Q: What does DFT-r2SCAN give for ZnZrO$_{3}$ (Pnma)?
A: The calculated bandgap is 3.79 eV.

Q: What does DFT-HSE06 give for Cu3VSe3Te (R3m) (on the lattice of Cu3NbSe3Te)?
A: The calculated bandgap is 1.56 eV.

Task: estimate the DFT-HSE06 result for K4CdP2 (R-3m).
Answer: calculated bandgap 1.49 eV

Q: What does HISS+SOC give for Na$_{2}$HfWO$_{6}$ (R$\bar{3}$)?
A: The calculated bandgap is 4.57 eV.

Task: estimate the DFT-HSE06 result for CaLaPrZn (I4/mmm).
Answer: calculated bandgap 0.00 eV

Q: What does HLE17 give for SiSe$_{2}$ (Ibam)?
A: The calculated bandgap is 2.45 eV.
As measured, SiSe2 (phase not stated) has a band gap of 2.4 eV.

Q: What does evGW@r2SCAN give for Ca$_{4}$AsSbO (I4mm) (-0.8% biaxial strain in the (100) plane)?
A: The calculated bandgap is 2.55 eV.

Q: What does r2SCAN+rVV10 give for MgTiN$_{2}$ (I4$_{1}$/amd) (remark: doubtful: the gap is so narrow that the bands may be crossed or inverted)?
A: The calculated bandgap is 0.13 eV.

Q: What does DFT-HSE06 give for Ba$_{2}$Bi$_{2}$O$_{7}$ (Imma)?
A: The calculated bandgap is 1.56 eV.

Q: What does DFT-HSE06 give for Mg2Si (Fm-3m) (-1.2% uniaxial strain along [001])?
A: The calculated bandgap is 0.48 eV.
In the lab, unstrained Mg2Si (Fm-3m) shows a band gap of 0.78 eV (optical indirect gap).

Q: What does DFT-HSE06 give for In$_{5}$Al$_{3}$Sb$_{8}$ (R3m)?
A: The calculated bandgap is 0.76 eV.

Task: estimate the TASK result for Cs2SnTeO6 (R3).
Answer: calculated bandgap 4.00 eV

Q: What does DFT-HSE06 give for InAlN2 (P3m1)?
A: The calculated bandgap is 2.10 eV.
Experimentally, Al0.5In0.5N (alloy, wurtzite, P63mc) has an optical gap of 2.56 eV (film, sputtered on sapphire, degenerate n-type 10^20-10^21 cm-3, Burstein-Moss shifted).

Task: estimate the HISS result for Na4OBrI (#107).
Answer: calculated bandgap 4.25 eV

Task: estimate the revTPSS result for Rb2NaAlCl6 (#225).
Answer: calculated bandgap 4.52 eV

Q: What does DFT-HSE06 give for Rb$_{2}$Au$_{2}$SeS (Amm2)?
A: The calculated bandgap is 2.79 eV.